[DFT-PBEsol] Cu6NiPt (P4/mmm, #123), Fe dopant on a Pt site (Fe_Pt), 1 out of 4: electronic DOS in a window of about ±0.4 eV centered on the Fermi energy = 0.621 states/eV per atom, degree of spin polarisation around E_F = -20.89 %, net magnetic moment of the simulation cell (spin only) = 3.287 μB, largest local spin magnetic moment μ_spin = 2.829 μB
[RPBE] perovskite TiYO3: magnetic moment = 0.20 μB/atom; vs measured: saturation moment per atom 0.166 μB (single crystal)
[MACE-MPA-0+D3(BJ) (machine-learned potential)] GeP, Se dopant on a P site (Se_P) (site 1 of 3) in a sheet, 1 out of 18: substitution energy = -0.48 eV
[SCAN] Zn3HgSe2Te2 (Pmm2, #25), neutral antisite Zn on the Hg sublattice (Zn_Hg), 32-atom supercell, referenced to the pure elements (remark: doubtful: it includes the strain energy of another functional's geometry): formation energy = -0.93 eV
[revPBE+D3(BJ)] Sn3CuAu2 (P-31m, #162): elastic constant C33 = 177.1 GPa, elastic constant C44 = 39.97 GPa, Poisson's ratio (Voigt–Reuss–Hill average) = 0.353
[WC] HfTi3O8 (Cmmm): computed E_g = 1.91 eV
[MACE-MPA-0 (machine-learned potential)] Ti2N2O (Cmc21, #36): mean atomic volume = 16.9 Å³ per atom
[PET-MAD-S 1.6 (machine-learned potential)] W3Nb2TaC5 (Cm, #8): E_form = -0.31 eV per atom
[DFT-PBE] MoSe2, P substituting for Se in a sheet, 12.5% P: WF = 5.32 eV
[DFT (LDA)] NiIrTi2Si2 (Pmn21, #31) (remark: doubtful: it includes the strain energy of another functional's geometry): E_form = -0.96 eV per atom
[PW91] Co, (111) film, about 8 Å thick, with Au for the outermost Co: electronic DOS in a window of about ±0.2 eV centered on the Fermi energy = 0.412 states/eV per atom, degree of spin polarisation around E_F = -38.43 %, largest local spin magnetic moment μ_spin = 1.701 μB
[DFT-PBE] Ba3GeO5 (I4/mcm, #140): mean atomic volume = 17.9 Å³ per atom
[DFT-r2SCAN] Ru3Mo(0001) surface (P63/mmc, #194), film 8.6 angstroms in thickness: surface energy = 2.56 J/m²
[PBE0@PBE] GaAl3As3Sb (Cm), (010) surface, 8.1 Å film: ionization potential (IP) = 5.82 eV
[DFT-PBEsol] TiAl2, (010) film, about 12 Å thick: WF = 4.33 eV
[DFT (LDA)] AlSc2GaO6 (R3, #146): computed E_g = 4.35 eV